First-principles data

| formula | symmetry | system | theory | remark | mean atomic volume [Å^3/atom] | experiment |
|---|---|---|---|---|---|---|
| RhPt2Al2 | C2/m, No. 12 | - | DFT-HSE06 | - | 15 | - |
| AlGeTe3 | P-31m, No. 162 | - | optB86b-vdW | - | 30 | - |
| cubic perovskite BaFeO3 | - | 6 GPa | DFT-PBEsol | - | 11 | BaFeO3 (R3m) at ambient pressure: volume = 13.08 Å³/atom (293 K, diffraction) |
| LiCuGa2Se3S | P1, No. 1 | - | DFT-r2SCAN | - | 22 | - |
| CuBiSe2 | R3m, No. 160 | - | mBEEF | - | 29 | - |
| MnFeNiGa | F-43m, No. 216 | - | TM | - | 11 | - |
| rock-salt GaN | - | - | DFT-r2SCAN | - | 9 | GaN (P63mc): volume = 11.52 Å³/atom (diffraction) |
| Ti2WIn | P4/mmm, No. 123 | - | DFT-PBEsol | - | 17 | - |
| Mg2Pb2SnS5 | R3m, No. 160 | 4 GPa | SOGGA | - | 21 | - |
| ordered Mg0.8Zn0.2S0.6Se0.4 | R3m, No. 160 | +0.5% isotropic strain within the (0001) plane | PET-OMat-S (machine-learned potential) | - | 24 | - |
| Pb3Ga2O6 | I4/mmm | - | DFT-r2SCAN | - | 14 | - |
| BaAuZnIn | R3m | - | PET-OMAD-S (machine-learned potential) | - | 27 | - |
| KSc2BiO6 | R3, No. 146 | 8 GPa | r²SCAN+rVV10 | - | 13 | - |
| t-ZrO2 | - | 20 GPa | PET-OMAD-S (machine-learned potential) | - | 10 | ZrO2 (P42/nmc) at ambient pressure: volume = 11.16 Å³/atom (diffraction) |
| BaTa2O6 | Pbam, No. 55 | - | PET-OMat-S+D3(BJ) (machine-learned potential) | - | 14 | - |
| Cd3PBrI2 | Pm, No. 6 | -0.75% uniaxial deformation along [010] | DFT-PBEsol | - | 34 | - |
| Sn2GeC9 | P3m1 | - | DFT-r2SCAN | - | 10 | - |
| Ca2SnGeSe4 | P2/m | -1.5% biaxial strain in the (001) plane | DFT-PBEsol | - | 25 | - |
| AuCu2Zn | I-4m2, No. 119 | - | TM | - | 13 | - |
| Ti2PtLiIn2 | P-6m2, No. 187 | - | DFT-PBEsol | - | 17 | - |
| B4N3P | P3m1, No. 156 | - | r²SCAN-L | - | 7 | - |
| Sm3CoSn | Pm-3m, No. 221 | - | DFT-r2SCAN | doubtful | 29 | - |
| ordered W0.5Mo0.5SiC2 | P3m1, No. 156 | +1% uniaxial deformation along [0001] | DFT-PBEsol | - | 11 | - |
| Mg3Mo2WRh6 | Cmmm, No. 65 | - | SevenNet-l3i5 (machine-learned potential) | - | 15 | - |